crystal  space group  theory  magnetic moment at the Cu site [μB]  magnetic moment at the Cr site [μB]  magnetic moment at the O site [μB]  measured
copper(II) chromite  I4_1/amd  r2SCAN+U  -0.58  2.40  -0.05  ordered moment 0.85 μB (for Cu, at 2 K, by neutron diffraction, on a powder), ordered moment 2.61 μB (for Cr, the total of its ferrimagnetic and antiferromagnetic components, at 2 K, by neutron diffraction, on a powder)